With AM05, we obtain for CdMn2Y (space group R3m) a calculated VBM–CBM gap of 0.0 eV. With HISS, we obtain for tungsten mononitride (space group Cm) a calculated VBM–CBM gap of 0.0 eV. Calculations on BaSi4O9 (space group C2) with r²SCAN yield a calculated VBM–CBM gap of 5.1 eV. Calculations on SrTl (space group Pm-3m) (on the lattice of SrCd) with LDA yield a calculated VBM–CBM gap of 0.0 eV. Calculations on H2InBr5 (space group P1) (on the lattice of H2GaBr5) with HSE06+D3(BJ) yield a calculated VBM–CBM gap of 4.0 eV. Calculations on Rb2MgCdF6 (space group Fm-3m) with mBEEF yield a calculated VBM–CBM gap of 6.1 eV. Calculations on Ir2SbAsSe2 (space group P21) (-1.5% uniaxial strain along [001]) with LDA yield a calculated VBM–CBM gap of 0.9 eV. Calculations on GaIn4P3Sb2 (space group R3m) (-0.8% biaxial strain in the (11-20) plane) with LDA yield a calculated VBM–CBM gap of 0.0 eV. With r²SCAN, we obtain for Lu2Ag2Se3S (space group Cm) (at 2 GPa) a calculated VBM–CBM gap of 2.1 eV. Calculations on SnAg2Cu2Sb (space group P4mm) with HSE06 yield a calculated VBM–CBM gap of 0.0 eV. With HSE06, we obtain for Al5C3N (space group P63mc) (+0.5% uniaxial strain along [11-20]) a calculated VBM–CBM gap of 1.7 eV. In experiments on unstrained Al5C3N (alloy, P63/mmc), the band gap is 2.2 eV. Calculations on TaW3Mo4 (space group Pmmm) with SCAN+rVV10 yield a calculated VBM–CBM gap of 0.0 eV.